First-principles data

At the MS-B86bl level, Ag4Hg5Al in P4/mmm (on the lattice of Ag4Zn5Al) shows a calculated band gap of 0.00 eV.
According to PBEsol, Pd5CuAg4 in P4/mmm (on the lattice of Pd5CuIn4) (remark: doubtful) has a density of states within about 0.2 eV of the Fermi level of 0.684 states/eV per atom.
At the HSE06 level, Bi4Cs4HgRb4Zn in C2/m (at a pressure of 1.5 GPa) shows a calculated smallest direct gap of 1.025 eV.
According to r²SCAN, Sr4PSbICl in P-1 (P2/m order) has a calculated band gap of 1.41 eV.
At the PBEsol level, CuAgB2S4 in I-4 shows a mean electron mass of 0.57 electron masses.
At the optB88-vdW level, ScYAsSb in R3m shows a volume of 24.9 Å³ per atom.
At the rVV10 level, C6H16O14 in P-1 shows a hole mass (harmonic mean over directions) of 1.853 m_e.
According to HSE06, H4MnNP3S6 in R3 has a net moment of 0.33 μB per atom.
At the r²SCANh level, orthorhombic tin selenide in Pnma ([100]–[001] shear strain: +6.75%) shows a calculated band gap of 1.16 eV. When unstrained SnSe (Pnma) is measured, the band gap is 0.9 eV (approximate).
At the TM level, NbNi7 in Fm-3m (at the lattice parameters of NbRh7) shows a density of states within about 0.2 eV of the Fermi level of 1.141 states/eV per atom, a spin polarisation near the Fermi level of -74.61 % and a largest spin moment on one atom of 0.993 μB.
At the PBEsol level, NZr6 in P-31m (-0.5% axial strain in the [11-20] direction) shows a density of states within about 0.2 eV of the Fermi level of 0.913 states/eV per atom, an energy relative to the unstrained cell of 0.253 meV/atom and a uniaxial stress, positive in tension of -0.721 GPa.
At the r²SCAN level, Ba2Mg2SiGe in Pmc21 shows a lattice constant a of 4.788 Å, a lattice constant b of 8.559 Å, a lattice constant c of 8.223 Å, a density of 4.179 g/cm³ and a mean distance to the nearest neighbour of 3.023 Å.
At the MACE-MPA-0 (machine-learned potential) level, CoCu3Nb4Ti4W4 in P-43m (remark: without LO-TO splitting) shows a top optical phonon of 233 cm⁻¹.
At the HSE06 level, HgMgSe2 in Cmc2_1 (at the lattice parameters of CdMgSe2) shows a calculated band gap of 1.25 eV.
At the HSE06 level, Co3Cu6TiZr2 in Fmmm (biaxially strained by -0.8% in the (001) plane) shows a volume of 12.9 Å³ per atom.
At the LDA level, NiCo in Pm-3m shows a net moment of 1.12 μB per atom. Experimentally, NiCo (Fm-3m) has a saturation moment per atom of 1.2 μB (extrapolated to 0 K and infinite field, magnetic induction).
At the r²SCAN level, BaNi2Sn2Sr in Cm shows a density of states within about 0.2 eV of the Fermi level of 0.560 states/eV per atom.
According to PET-OMAD-S (machine-learned potential), BeRbSb in P6_3/mmc has a volume of 28.7 Å³ per atom.
According to PET-MAD-S 1.6 (machine-learned potential), perovskite bismuth indate in Pna2_1 (biaxially strained by +0.75% in the (100) plane) has a volume of 14.2 Å³ per atom. As measured, unstrained BiInO3 (Pna21) has a volume of 13.99 Å³/atom (diffraction).
According to r²SCAN+rVV10, PbCO3 in Pmmn has a longest distance from C to its first shell of neighbours of 1.303 Å.
At the HSE06+BSE level, RbAgSiCl6 in P312 (at 1 GPa) shows a binding energy of the lowest direct exciton of 1.315 eV, a reflectance at 589 nm of 8.630 % and a refractive index at 589 nm of 1.832.
At the PBEsol level, MgNb2O5 in Cmcm shows an onset of strong absorption (10 per μm) of 0.596 eV, a reflectance at 589 nm of 20.47 %, a refractive index at 589 nm of 2.356, an extinction coefficient at 589 nm of 0.766, a refractive index at 193 nm of 2.097 and an extinction coefficient at 193 nm of 1.056.
At the MS2 level, Al3Ga2MnY3 in P-62m shows a net moment of 0.32 μB per atom.
According to MACE-MPA-0 (machine-learned potential), CoNi9Sn2 in P4/mmm has a shear modulus (Hill average) of 82.81 GPa, a Young's modulus (Hill average) of 215.4 GPa, an elastic constant C11 of 263.5 GPa, an elastic constant C12 of 136.9 GPa, an elastic constant C13 of 144.4 GPa and an elastic constant C33 of 242.9 GPa.
According to PBEsol, CoFe2 in Cmcm (remark: doubtful) has a net moment of 0.22 μB per atom.
According to PBEsol, F6RhZn in R-3 has a volume of 12.3 Å³ per atom.
At the r²SCAN level, Co2Sn3 in P6_3/mmc shows a volume of 18.3 Å³ per atom.
According to HSE06, CaO8SrW2 in I-4 has a density of 6.130 g/cm³, a mean distance to the nearest neighbour of 1.910 Å, a lattice constant a of 5.370 Å, a lattice constant c of 11.71 Å and a mean distance from the Ca site to its 8 nearest neighbours of 2.519 Å.
At the r²SCAN+D3(BJ) level, InGaSeTe in P-6m2 shows a volume of 29.8 Å³ per atom.
At the PBEsol level, Nb3Ta3W2 in Imm2 shows a volume of 17.0 Å³ per atom.
At the MACE-MPA-0 (machine-learned potential) level, Cu3O5Sr2 in Cmmm (biaxially strained by +1% in the (010) plane) shows a volume of 13.8 Å³ per atom.
According to HSE06, α-molybdenum tetrachloride in C2/m (at the lattice parameters of NbCl4) has a largest spin moment on one atom of 0.856 μB.